Simulation summary

## monoclinic Ag2BeS2SnTe2 (C2, #5)
hybrid DFT (HSE06) results
mean atomic volume: 25.6 Å3/atom

## tetragonal Al5AuGaLa (P4mm, #99)
DFT (r2SCAN) results
mean atomic volume: 19.6 Å3/atom

## monoclinic CaHfLa2O6 (P21/c, #14)
SevenNet-l3i5 (machine-learned potential) results
mean atomic volume: 14.7 Å3/atom

## triclinic Ba2Cu2O3 (P-1, #2)
DFT (r2SCAN) results
mean atomic volume: 21.1 Å3/atom

## CrCoNiPt (Pmmm)
hybrid DFT (HSE06) results
remark: doubtful
mean atomic volume: 13.9 Å3/atom

## SrNbO3 (Pnma)
r2SCAN+D3(BJ)-ATM results
mean atomic volume: 13.0 Å3/atom
measured: volume 13.07 Å³/atom (diffraction)

## Ac2La4O8IBr (I4/mmm)
SevenNet-l3i5 (machine-learned potential) results
mean atomic volume: 21.6 Å3/atom

## orthorhombic InZnZr2 (Pmmm, #47)
PET-OMAD-S (machine-learned potential) results
mean atomic volume: 19.5 Å3/atom

## InAl2As3 (Cmc21)
hybrid DFT (HSE06) results
mean atomic volume: 24.6 Å3/atom

## monoclinic Ga2Po2Te2Zn (C2, #5)
PET-MAD-S 1.6 (machine-learned potential) results
mean atomic volume: 31.7 Å3/atom

## hexagonal zirconium monoxide (P-62m, #189)
MACE-MPA-0 (machine-learned potential) results
mean atomic volume: 13.1 Å3/atom
measured: ZrO (Fm-3m): volume 12.33 Å³/atom (diffraction)

## monoclinic Co2La2Mg3 (C2/m, #12)
DFT (PBEsol) results
mean atomic volume: 21.6 Å3/atom